DFT results

crystal	symmetry	system	observed	theory	remark	result
2H-Ag	-	-2.4% equibiaxial strain in (0001)	-	GGA-PBE	doubtful	E_strain 12.13 meV per atom
Ba2SrTi3O9	P3m1	-	-	MACE-MPA-0+D3(BJ) (machine-learned potential)	-	lowest optical-branch frequency at the BZ center (negative for an imaginary mode) 100.7 cm-1
TaS2	-	2D form	-	PW91	-	density of electronic states g(E) within roughly 0.2 eV on either side of the Fermi level 0.739 states/eV per atom
NaF	Fm-3m	on the lattice of AgF	unstrained NaF (rock-salt, Fm-3m): zone-centre TO phonon = 239 cm⁻¹ (neutron scattering)	GGA-PBE	doubtful; without LO-TO splitting	highest phonon wavenumber at q = 0 (without LO–TO splitting) 135 cm-1
InS	I4/mcm	-	InS (Pnnm): volume = 23.29 Å³/atom (diffraction)	LDA	-	volume per atom 23.2 Å3/atom
Ti2TaVSi4	Pmm2	-	-	MS2	-	theoretical E_g 0.00 eV
Cd2SSe	P-4m2	-1.5% equibiaxial strain in (001)	-	GGA-PBEsol	-	volume per atom 26.2 Å3/atom
WMoS2Te2	P3m1	-	-	PBE+D3(BJ)	-	a 3.313 Å; lattice constant c 25.83 Å; density 8.105 g cm⁻³; average distance from each atom to its closest neighbor 2.543 Å; d_min(S–first shell) 2.417 Å; distance from sulfur to the furthest atom in its first coordination sphere 2.443 Å
T′-La2CuO4	I4/mmm	under uniaxial strain of +1% in the [100] direction	-	PET-OMAD-S (machine-learned potential)	-	E_strain 0.983 meV per atom; axial stress under uniaxial loading (tensile positive) 2.183 GPa
In2Ga2SSe3	R3m	-	-	revPBE+D3(BJ)	doubtful: it includes the strain energy of another functional's geometry	formation enthalpy -0.54 eV atom⁻¹
pyrite-type CdS2	Pa-3	-	-	GGA-PBEsol	without LO-TO splitting	highest phonon wavenumber at q = 0 (without LO–TO splitting) 482 cm-1
SrPbTi2O6	P4/mmm	-	-	r²SCAN	doubtful	electron band mass 0.67 m₀
SnSSe	-	sheet, +1.2% biaxial strain in its plane	-	GGA-PBEsol	doubtful	E_vac − E_CBM 5.17 eV
GeSc2S2Te2	-	2D form, isotropic in-plane strain of +1%	-	GGA-PBEsol	-	average distance from each atom to its closest neighbor 2.652 Å; vertical distance between the top and bottom atoms 9.799 Å; d_min(Te–first shell) 2.709 Å; distance from tellurium to the furthest atom in its first coordination sphere 3.166 Å
PdSi	F-43m	under 12 GPa pressure	-	GGA-PBEsol	-	density of electronic states g(E) within roughly 0.2 eV on either side of the Fermi level 0.401 states/eV per atom; average v_F 10.39 10⁵ m/s
AlB2-type CrB2	-	under 8 GPa pressure	CrB2 (P6/mmm) at ambient pressure: density = 5.2 g/cm³ (ceramic, bulk density); CrB2 (θ, AlB2 type, P6/mmm) at ambient pressure: a = 2.969, c = 3.066 Å	GGA-PBE	-	a 2.933 Å; lattice constant c 2.989 Å; density 5.490 g cm⁻³; average distance from each atom to its closest neighbor 1.882 Å; d_min(Cr–first shell) 2.259 Å; distance from chromium to the furthest atom in its first coordination sphere 2.259 Å